Computed values

When ordered Mg₀.₅Cd₀.₅S₀.₅Te₀.₅ in R3m (-1% (112̄0) biaxial strain) is calculated with PBE0@PBE, the theoretical direct gap Eg,dir is 2.129 eV.
We ran PBEsol on ScAl6C2Te2 in Pm and found that its density is 4.055 g/cm³, its average nearest-neighbor distance is 2.216 Å, its lattice parameter a is 7.595 Å, its b-axis length is 3.191 Å, its lattice parameter c is 8.846 Å and its ∠(a, c) of the conventional cell is 111.8 deg.
As measured, unstrained HgTe (F-43m) has a refractive index of 3.7. As measured, unstrained HgTe (zincblende, F-43m) has an electronic permittivity of 14. When cinnabar-type HgTe ((0001)-plane biaxial strain: +1%, cell clamped out of plane) is calculated with r2SCAN (remark: doubtful), the average ε∞ is 11.45 and the mean long-wavelength refractive index is 3.383.
We ran PBEsol on Al2 C1 S1 in P3m1 (lattice parameters set to Ga₂CS values) (remark: doubtful) and found that its C11 is 208.0 GPa, its C12 is 57.23 GPa, its C33 is 121.0 GPa, its Hill-averaged Poisson ratio is 0.210 and its polycrystalline longitudinal sound velocity is 7.714 km/s.
We ran PBE+U on Eu2CdSe3 in Pnma and found that its E_form is -1.72 eV atom⁻¹.
We ran LDA on Ce1 Cs1 O2 in P4/mmm and found that its density is 5.969 g/cm³, its average nearest-neighbor distance is 2.419 Å, its lattice parameter a is 4.374 Å, its lattice parameter c is 4.434 Å and its Ce-site bond length averaged over the 4 nearest neighbours is 2.187 Å.
We ran MACE-MPA-0 (machine-learned potential) on ordered Sn₀.₅Ge₁.₅SiN₄ in Pm and found that its Hill shear modulus is 68.45 GPa, its E_Hill is 178.3 GPa, its Hill-averaged Poisson ratio is 0.303, its empirical Vickers hardness estimate is 10.34 GPa, its polycrystalline longitudinal sound velocity is 7.116 km/s and its transverse wave speed cT in a polycrystalline solid is 3.786 km/s.
We ran PBE on N12 Ta5 W5 in P321 and found that its mean density of states in a window of roughly ±0.4 eV centred on EF is 0.354 states/eV per atom.
We ran r2SCAN on Cl2 I1 K3 in P6̄m2 (P = 4 GPa) and found that its theoretical direct gap Eg,dir is 4.136 eV.
We ran PBEsol on a sheet of ZrVSe2Te2 and found that its E_form is -0.75 eV atom⁻¹.
We ran PBE on BaMnO3 in P63mc (spins alternating (10-10) planes) (remark: doubtful: it includes the strain energy of another functional's geometry) and found that its energy relative to the FM-initialized state is -1.70 meV per Mn atom.
We ran revTPSS on Ba1 Cd2 Sb2 in P3̄m1 and found that its theoretical energy band gap is 0.00 eV.
When Pb1 Si1 Zr2 in Pmn2₁ is calculated with PBEsol, the volume per atom is 20.7 Å³ per atom.
Experiment gives unstrained WO3 (P4/nmm) a volume of 13.83 Å³/atom (diffraction). We ran PBEsol on alpha-WO₃ in P4/nmm (-1.5% (110) biaxial strain) and found that its volume per atom is 13.6 Å³ per atom.
We ran GFN1-xTB (tight binding) on ordered Si₀.₁₂₅Ge₀.₈₇₅ in P3m1 and found that its volume per atom is 24.0 Å³ per atom.
We ran PBE+D3(BJ) on S1 Se1 Ti1 in C2/m and found that its volume per atom is 19.4 Å³ per atom.
We ran PET-OMat-S (machine-learned potential) on MgZn2O3 in Cmc21 (-0.8% uniaxial strain along [010]) and found that its volume per atom is 12.3 Å³ per atom.
We ran MS2 on Cu2GaAlO4 in P-3m1 (remark: doubtful: it includes the strain energy of another functional's geometry) and found that its E_form is -1.68 eV atom⁻¹.
We ran SevenNet-0+D3(BJ) (machine-learned potential) on Br4 Li1 Sc1 in Cmmm and found that its E_form is -1.89 eV atom⁻¹.
When Al1 Bi2 O6 Sc1 in R3 is calculated with PBE (remark: doubtful), the orientationally averaged effective hole mass (harmonic average) is 1.918 m_0.
We ran PW91 on Au3 Pd1 Sn1 in P3m1 ((0001)-plane biaxial strain: -2.25%, cell clamped out of plane) and found that its mean density of states in a window of roughly ±0.2 eV centred on EF is 0.421 states/eV per atom.
We ran LDA on Ca1 Sb2 Zn2 in P3̄m1 (+3% (0001) biaxial strain) and found that its mean density of states in a window of roughly ±0.2 eV centred on EF is 0.101 states/eV per atom and its mean in-plane stress (negative in compression) is 3.090 GPa.
When Al2 Cu1 Ni1 in P4/mmm is calculated with PBE, the volume per atom is 12.7 Å³ per atom.
When I3 Pb1 Tl1 in Pm3̄m is calculated with rSCAN, the orientationally averaged effective hole mass (harmonic average) is 0.136 m_0.
We ran LDA on Cd1 S6 Sr2 W1 in I4/m (remark: doubtful: it includes the strain energy of another functional's geometry) and found that its E_form is -1.12 eV atom⁻¹.
When Ti in Im-3m is calculated with PBE, the mean density of states in a window of roughly ±0.2 eV centred on EF is 2.300 states/eV per atom and the avg. Fermi velocity vF is 2.957 10⁵ m/s.
In the lab, unstrained AlSb (zincblende, F-43m) shows an electron mass of 0.39 m_e (X minimum). We ran LDA on wurtzite AlSb in P63mc (-4.5% biaxial strain in the (0001) plane, other dimensions held) and found that its conduction-band effective mass is 0.27 m_0.
Measurements on ZnS (P63mc) find a density of 4.084 g/cm³ (wurtzite 2H, X-ray density) and a = 3.82, c = 6.26 Å (wurtzite 2H, synthetic). When hexagonal ZnS (input structure: wurtzite (B4)) is calculated with PBEsol, the density is 4.203 g/cm³, the average nearest-neighbor distance is 2.320 Å, the lattice parameter a is 3.784 Å, the lattice parameter c is 6.210 Å and the minimum distance from Zn to any other atom is 2.320 Å.
When Mo2SSe3 in P3m1 (+1% biaxial strain in the (0001) plane) is calculated with r2SCAN+D3(BJ), the lattice parameter a is 3.300 Å, the lattice parameter c is 12.78 Å, the density is 6.352 g/cm³, the average nearest-neighbor distance is 2.493 Å, the min. S–1NN distance is 2.424 Å and the maximum first-shell S–neighbour separation r_max is 2.424 Å.
When O6 Ru1 Sr2 Ta1 in P4/mmm (ε = +2.25% along [110], all other strain components zero) is calculated with PBEsol, the average nearest-neighbor distance is 2.119 Å, the min. Sr–1NN distance is 2.667 Å and the maximum first-shell Sr–neighbour separation r_max is 2.977 Å.
We ran PBE on Cl3 P3 Pb2 Ti2 in P6̄m2 (P = 1.5 GPa) and found that its volume per atom is 20.6 Å³ per atom.
We ran r2SCAN on Ge2 In1 Sc1 Te5 in P3m1 (remark: doubtful) and found that its mean density of states in a window of roughly ±0.2 eV centred on EF is 0.104 states/eV per atom.